DFT results

Experiment gives In3Cs (I-4m2) a volume of 34.77 Å³/atom (diffraction).
Q: What does HSE06 give for In$_{3}$Cs (I$\bar{4}$m2)?
A: The V/N is 36 Å3/atom.

Task: estimate the PET-OMAD-S (machine-learned potential) result for Tl$_{2}$PdBr$_{4}$Cl$_{2}$ (I4/mmm).
Answer: V/N 27 Å3/atom

Task: estimate the PBEsol result for Be$_{2}$Zn$_{3}$S$_{4}$Se (I$\bar{4}$m2).
Answer: V/N 18 Å3/atom

Task: estimate the MS1 result for BaCuSb (P63/mmc) (+1.5% biaxial strain in the (10-10) plane).
Answer: V/N 30 Å3/atom

In the lab, TiGe2 (Fddd) shows a volume of 15.97 Å³/atom (diffraction).
Task: estimate the SevenNet-0 (machine-learned potential) result for C54 TiGe2 (Fddd).
Answer: V/N 16 Å3/atom

Q: What does SevenNet-l3i5+D3(BJ) (machine-learned potential) give for α-KrF$_{2}$ (I4/mmm) (at 4 GPa)?
A: The V/N is 17 Å3/atom.

Q: What does EAM (force field) give for NiTa$_{3}$ (Cmmm) (at 8 GPa)?
A: The V/N is 15 Å3/atom.

Q: What does EAM (force field) give for AlNiMg$_{2}$ (P6$_{3}$/mmc)?
A: The V/N is 19 Å3/atom.

Task: estimate the r²SCAN result for HfCo$_{2}$Si$_{2}$ (I4/mmm) (+2% [110] uniaxial strain).
Answer: V/N 13 Å3/atom

Q: What does r²SCAN give for Pb$_{4}$AuPt$_{3}$Sr$_{2}$ (P$\bar{4}$m2)?
A: The V/N is 26 Å3/atom.

Task: estimate the r²SCAN result for NbK$_{2}$Cl$_{2}$Br$_{4}$ (C2/m) (at 0.5 GPa).
Answer: V/N 29 Å3/atom

Q: What does r²SCAN give for RuCoCaGe$_{2}$ (F222) (ordered variant in I$\bar{4}$m2)?
A: The V/N is 17 Å3/atom.

Measurements on SnO2 (P42/mnm) find a volume of 11.91 Å³/atom (diffraction).
Task: estimate the PBEsol result for fluorite-type SnO$_{2}$.
Answer: V/N 11 Å3/atom

Task: estimate the GAM result for Hg2MgSTe2 (I-4m2) (+1% biaxial strain in the (110) plane).
Answer: V/N 34 Å3/atom

Task: estimate the r²SCAN+rVV10 result for C$_{2}$Cl$_{4}$N$_{3}$P (Cmcm) (at 2 GPa).
Answer: V/N 17 Å3/atom

Task: estimate the r²SCAN result for SnInSb (I4mm).
Answer: V/N 28 Å3/atom

Q: What does SevenNet-l3i5 (machine-learned potential) give for Zn$_{2}$TlKP$_{2}$ (P$\bar{3}$m1)?
A: The V/N is 24 Å3/atom.

Task: estimate the GFN1-xTB (tight binding) result for Al$_{4}$Ga$_{2}$As$_{5}$P (P3m1).
Answer: V/N 22 Å3/atom

Q: What does r²SCAN+D4 give for Ga$_{3}$PAs$_{2}$ (Immm)?
A: The V/N is 18 Å3/atom.

Task: estimate the SevenNet-0 (machine-learned potential) result for CuGeF6 (R-3).
Answer: V/N 12 Å3/atom

Task: estimate the rev-vdW-DF2 result for Ge$_{4}$Sb$_{2}$S$_{7}$ (R$\bar{3}$m) (-2% [1$\bar{1}$00] uniaxial strain).
Answer: V/N 21 Å3/atom

Q: What does PBEsol give for AgCu$_{7}$ (P$\bar{6}$m2) ((10$\bar{1}$0) biaxial strain, ε = -1.5%)?
A: The V/N is 12 Å3/atom.

Task: estimate the PBEsol result for IrTaGe (P4/nmm).
Answer: V/N 19 Å3/atom

Q: What does r²SCAN give for InTi (P4/mmm)?
A: The V/N is 19 Å3/atom.

Q: What does r²SCAN+D3(BJ) give for Zr$_{3}$TiS$_{4}$Se$_{4}$ (P3m1) (+0.5% [1$\bar{1}$00] uniaxial strain)?
A: The V/N is 23 Å3/atom.

Task: estimate the HSE06 result for SnCl$_{2}$F (I4/mmm) (at 4 GPa).
Answer: V/N 27 Å3/atom

Q: What does PBEsol give for BaTiTe3 (P3m1)?
A: The V/N is 32 Å3/atom.

Q: What does CHGNet 0.3.0 (machine-learned potential) give for Mn$_{4}$TiTaB$_{2}$ (Amm2) (+0.8% [100] uniaxial strain) (remark: doubtful: it relaxed to a cell whose proportions differ from the given one's by over 8%)?
A: The V/N is 11 Å3/atom.

Q: What does HSE06 give for NbTlBa$_{2}$O$_{6}$ (R$\bar{3}$) (+1.6% [0001] uniaxial strain)?
A: The V/N is 15 Å3/atom.

Task: estimate the BEEF-vdW result for ZnRu$_{3}$Hf$_{8}$ (P4/mmm).
Answer: V/N 19 Å3/atom

Task: estimate the SevenNet-l3i5+D3(BJ) (machine-learned potential) result for Zr$_{3}$Sr$_{4}$O$_{10}$ (I4/mmm) (+2% [100] uniaxial strain).
Answer: V/N 15 Å3/atom

When TiNi (P21/m) is measured, the volume is 13.73 Å³/atom (diffraction).
Q: What does WC give for B2 TiNi (Pm$\bar{3}$m)?
A: The V/N is 13 Å3/atom.